DFT results

At the SCAN level, a (110)-oriented surface of chalcopyrite cadmium tin arsenide (space group I-42d) (8.6 Å film) shows an electron affinity of 4.3 eV. When CdSnAs2 (I-42d) is measured, the electron affinity is 4.9 eV.
According to PBE, a (11-20)-oriented surface of trigonal intermetallic CaMg2Bi2 (space group P-3m1) (9.6 Å film) has an electron affinity of 3.5 eV.
At the r2SCAN+D3(BJ) level, a (100)-oriented surface of tetragonal gallium aluminum arsenide (GaAl2As3) (space group I-4m2) (4.0 Å film) shows an electron affinity of 3.7 eV.
According to r2SCAN+rVV10, a sheet of Sn2S3Se (space group Cm) (1 layer) (remark: doubtful) has an electron affinity of 5.1 eV.
At the PBE+D3 level, a (11-20)-oriented surface of trigonal strontium zinc nitride (SrZn2N2) (space group P-3m1) (7.1 Å film) shows an electron affinity of 3.0 eV.
According to PBE+D3(BJ), a 2D sheet of monoclinic Bi4 Sb2 Te9 (space group C2/m) (2 layers) has an electron affinity of 4.4 eV.
At the r2SCAN level, a (110)-oriented surface of orthorhombic cadmium palladium oxide (CdPdO2) (space group Pmna) (7.0 Å film) shows an electron affinity of 4.7 eV.
According to PBE, a (100)-oriented surface of tetragonal Au1 P1 S4 (space group I-4) (13.1 Å film) has an electron affinity of 5.2 eV.
According to HSE06, a (001)-oriented surface of orthorhombic copper tantalum sulfide (CuTaS3) (space group Pnma) (11.7 Å film) has an electron affinity of 5.0 eV.
At the PBEsol level, the (010) surface of InGaAl2N4 (space group Cm) (6.5 Å film) shows an electron affinity of 4.0 eV.
According to r2SCAN+D3(BJ), a (11-20)-oriented surface of hexagonal C1 F1 O3 Rb1 Sr1 (space group P-6m2) (13.2 Å film) has an electron affinity of 1.3 eV.
At the PBEsol level, a 2D sheet of Bi1 Sb2 Sc1 Te6 (remark: doubtful) shows an electron affinity of 4.5 eV.
At the HSE06@PBE level, a (110)-oriented surface of orthorhombic MgTa2O6 (magnesium tantalate) (space group Pmn2_1) (8.9 Å film) shows an electron affinity of 4.6 eV.
According to PBEsol, a (11-20)-oriented surface of rhombohedral In2 P1 Sb1 (space group R3m) (8.8 Å film) has an electron affinity of 3.9 eV.
According to HSE06, a (11-20)-oriented surface of rhombohedral C1 Li4 Sr1 Te1 (space group R3m) (4.3 Å film) (remark: doubtful: the cells may differ in a second way, such as a distortion that only some of them made, so their differences needn't come from the stated change) has an electron affinity of 2.4 eV.
According to PBE, a (11-20)-oriented surface of rhombohedral NaNbO3 (sodium niobate) (space group R3c) (5.5 Å film) has an electron affinity of 2.4 eV.
According to HSE06+D4, a (11-20)-oriented surface of trigonal As1 Ga2 Sb1 (space group P3m1) (8.4 Å film) has an electron affinity of 3.6 eV.
According to PBE, the (10-10) surface of wurtzite ZnS (space group P63mc) (6.7 Å film) has an electron affinity of 3.7 eV. As measured, ZnS (phase not stated) has an electron affinity of 3.82 eV (300 K).
According to PBEsol, a (11-20)-oriented surface of rhombohedral potassium zinc arsenide (K4ZnAs2) (space group R-3m) (8.5 Å film) has an electron affinity of 2.6 eV.
According to PBE+D3(BJ), a (11-20)-oriented surface of rhombohedral Al1 In1 P1 Sb1 (space group R3m) (4.3 Å film) has an electron affinity of 3.6 eV.
At the LDA level, a 2D sheet of rhombohedral Br6 Cd1 Ge1 (space group R3) (1 layer) shows an electron affinity of 5.4 eV.
At the HSE06@PBE level, a (11-20)-oriented surface of rhombohedral Cd1 Se1 Te1 Zn1 (space group R3m) (4.3 Å film) shows an electron affinity of 3.2 eV.
According to HSE06, the (100) surface of matlockite (PbFCl) (space group P4/nmm) (6.1 Å film) has an electron affinity of 2.5 eV.
According to PBEsol, a (100)-oriented surface of tetragonal lithium chromium fluoride (Li2CrF6) (space group P4_2/mnm) (4.6 Å film) has an electron affinity of 7.5 eV.
At the optB88-vdW level, a 2D sheet of trigonal PtS2 (platinum disulfide) (space group P-3m1) (2 layers) shows an electron affinity of 5.1 eV.
According to r2SCAN, the (010) surface of Cd2HgSTe2 (space group Imm2) (6.7 Å film) has an electron affinity of 4.4 eV.
According to LDA, a (110)-oriented surface of GaSb (gallium antimonide) (17.6 Å film) has an electron affinity of 4.2 eV. Experiment gives it an electron affinity of 4.06 eV (single crystal, (110) face, photoelectric threshold minus gap).
According to PBE+D3(BJ), a (100)-oriented surface of orthorhombic As1 Ga2 P1 (space group Pmn2_1) (4.0 Å film) has an electron affinity of 3.6 eV.
According to r2SCAN, a 2D sheet of monoclinic Ga1 In1 Se1 Te1 (space group Cm) (1 layer) (remark: doubtful) has an electron affinity of 4.1 eV.
At the LDA level, a (11-20)-oriented surface of trigonal CuGaS2 (copper gallium sulfide) (space group P3m1) (5.6 Å film) shows an electron affinity of 4.6 eV.
According to LAK, a (110) thin film of GaN (gallium nitride) (about 8 Å thick) has an electron affinity of 4.1 eV.
According to PBEsol, the (100) surface of β-Ga2O3 (space group C2/m) (11.9 Å film) has an electron affinity of 4.9 eV. When the (100) surface of Ga2O3 (C2/m) is measured, the electron affinity is 4 eV (single crystal, (100) face, photoemission spectroscopy).